First-principles data

MGGAC run on RbCrSnSe4 (space group P1), P1 order with 67% unlike pairs finished: largest on-site spin moment = 3.121 Bohr magnetons
SCAN+rVV10 run on MgMn2SSe2 (space group No. 44), at the lattice parameters of MgZn2SSe2 finished: largest on-site spin moment = 4.433 Bohr magnetons
PBEsol run on La2NiO12Sr2W2 (space group No. 166), at 5 GPa finished: largest on-site spin moment = 1.511 Bohr magnetons [experimental value: La2NiO12Sr2W2 (R-3) at ambient pressure: ordered moment 1.84 μB (for Ni, 1.7 K, neutron powder diffraction)]
HSE06 run on chromium bismuth telluride (CrBi4Te7) (space group No. 12), (010) plane strained biaxially by -0.8% finished: largest on-site spin moment = 3.757 Bohr magnetons
r2SCAN run on pyrochlore Lu2O7V2, (001)-layered antiferromagnetic order finished: largest on-site spin moment = 0.952 Bohr magnetons, energy relative to the ferromagnetically initialized configuration = 16.05 meV per V atom [experimental value: Lu2O7V2 (Fd-3m): ordered moment 0.97 μB (powder, for V, 5 K, SQUID saturation moment per V)]
r2SCAN run on Sr2YRuO6 (space group C2/m) finished: largest on-site spin moment = 2.092 Bohr magnetons, median optical excitation energy = 6.741 eV [experimental value: Sr2YRuO6 (P21/c): ordered moment 1.96 μB (powder, for Ru, neutron diffraction)]
HSE06 run on ruthenium silver fluoride (RuAgF6) (space group No. 163), at 20 GPa finished: largest on-site spin moment = 1.773 Bohr magnetons
HSE06 run on La2NiVO6 (space group R-3) finished: largest on-site spin moment = 1.700 Bohr magnetons